RuIrCuAg (P4mm) by GGA-PBEsol => density of states within about 0.2 eV of the Fermi level 0.613 states/eV per atom, shear modulus (Hill average) 105.6 GPa, Young's modulus (Hill average) 272.2 GPa, elastic constant C11 415.5 GPa, elastic constant C12 110.5 GPa, elastic constant C13 164.2 GPa
alpha-titanium (P63/mmc, No. 194), biaxially strained by -1.2% in the (0001) plane by GGA-PBEsol => density of states within about 0.2 eV of the Fermi level 1.059 states/eV per atom, mean Fermi velocity 2.586 10⁵ m/s, Drude plasma energy (mean over directions) 3.892 eV, Drude plasma energy (in the basal plane) 3.802 eV, Drude plasma energy (along c) 4.064 eV, resistivity times mean free path, ρλ (mean over directions) 11.50 10⁻¹⁶ Ω m² [experiment: unstrained Ti (P63/mmc): plasma energy 2.52 eV (Drude fit by eye to infrared optical constants)]
AlNb2C (P63/mmc, No. 194), using the V2AlC cell parameters by GGA-PBE => density of states within about 0.2 eV of the Fermi level 0.293 states/eV per atom
TiHfCN (P4/mmm, No. 123) by r²SCAN => density of states within about 0.2 eV of the Fermi level 0.277 states/eV per atom, mean Fermi velocity 7.086 10⁵ m/s, shear modulus (Hill average) 203.0 GPa, Young's modulus (Hill average) 486.7 GPa, elastic constant C11 555.1 GPa, elastic constant C12 163.4 GPa